Simulation summary

Within r²SCAN+rVV10, Mg3CdO4 (Pm-3m) (remark: doubtful: it includes the strain energy of another functional's geometry) is found to have an E_form of -2.50 eV per atom.
gold(I) chloride (I4_1/amd) was studied in DFT-r2SCAN, where its E_form equals -0.32 eV per atom. In the lab, it shows a formation enthalpy of -35 kJ/mol (298 K, thermochemical tables).
WMoTe4 (P2_1/m) was studied in SCAN (remark: doubtful: it includes the strain energy of another functional's geometry), where its E_form equals -0.13 eV per atom.
Within MACE-MPA-0 (machine-learned potential), TaCo2Ag (P4/mmm) is found to have an E_form of 0.14 eV per atom.
Within PET-MAD-S 1.6 (machine-learned potential), PdPb4 (Ccce) is found to have an E_form of -0.16 eV per atom.
Ti2Se2STe (P3m1) was studied in PBE+D3(BJ), where its E_form equals -0.96 eV per atom.
Within PET-OMAD-S (machine-learned potential), Ti2TaNbMo2Si12 (C2) is found to have an E_form of -0.62 eV per atom.
Hg6ZnSeTe6 (R3m) was studied in DFT (LDA), where its E_form equals -0.10 eV per atom.